CsSn2 (P-3m1, No. 164) was studied in phonons alone in PBEsol, at 300 K, where its electronic mean free path ℓ at T = 300 K equals 3.7 nm.
Within r2SCAN, CdSnSeBr2 (Cmcm, No. 63) (gap: HSE06, wavelength: 589, thickness: 500) is found to have a calculated Kane energy E_P of the lowest direct interband transition of 0.07 eV.
RbAu (Pm-3m) was studied in PBE, averaged at 300 K, where its direction-averaged hole mass equals 0.23 m_0.
Within the Bethe-Salpeter equation (on r²SCAN's bands), α-cristobalite gallium orthophosphate is found to have a lowest singlet exciton binding energy from the Bethe–Salpeter equation of 1.075 eV, an E(first bright exciton) − E(S_1) of 706 meV, a total oscillator strength density of the lowest-lying bright exciton of 0.96 per nm³ and a singlet–triplet energy gap ΔE_ST of 257.1 meV.
Within r2SCAN, VIrSi (Pnma) is found to have a TDDFT reflectance at 58.4 nm of 22.0 %, a TDDFT reflectance at 30.4 nm of 0.48 %, an inverse absorption coefficient α⁻¹ at 58.4 nm from time-dependent density functional theory of 8.4 nm and an inverse absorption coefficient α⁻¹ at 30.4 nm from time-dependent density functional theory of 19.8 nm.
Within r2SCAN, Er5Sc11O24 (P-1) (no spin) (remark: 4f levels left out) is found to have a calculated direct band gap of 4.57 eV.
LaB3O6 (Pca21) was studied in HSE06, where its V/N equals 9 Å3/atom. Measurements on LaB3O6 (C2/c) find a volume of 10.60 Å³/atom (diffraction).
HfSiTe4 (Cmc2_1, No. 36) was studied in r2SCAN, where its m_e* equals 0.42 m_0.
Within r²SCAN+rVV10, CaMgGe (Pnma, No. 62) is found to have a conduction-band density of states effective mass of 1.26 m_0, an electron effective mass in the lightest direction of 0.36 m_0, an electron effective mass in the heaviest direction of 1.53 m_0, an energy separation to the next conduction band at the CBM of 0.00 eV, a hole density-of-states effective mass of 0.39 m_0 and a lowest hole effective mass in any crystal direction of 0.14 m_0.
LiAuGa (P6_3/mmc, No. 194) was studied in r2SCAN, where its G-modulus equals 28 GPa and its Young's modulus E equals 75 GPa.
Within r2SCAN, NaTaO2 (P-6m2, No. 187) is found to have a calculated E_gap of 1.7 eV.
Sn2GeBr6 (R-3m, No. 166) was studied in r²SCAN+rVV10 (remark: without LO-TO splitting), where its maximum zone-center phonon frequency (no LO-TO splitting) equals 189 cm⁻¹.
Within r2SCAN, osmium tetraphosphide (OsP4) (C2/m, No. 12) is found to have a heat of formation of 0.0 eV per atom.
Within HSE06, Sr2Cd2P2Te (R-3m, No. 166) is found to have a calculated E_gap of 1.6 eV.
Within PBEsol, quasi-harmonic to first order, Li3RhHg4 (Im-3m, No. 229) is found to have an α_L (directional mean, 300 K, PBEsol) of 22.0 ppm/K, an average Grüneisen parameter at 300 K (PBEsol) of 2.09 and a PBEsol thermal pressure coefficient at 300 K of 4.88 MPa/K.
ScRh3B2 (C2/c, No. 15) was studied in r2SCAN, where its V/N equals 12 Å3/atom.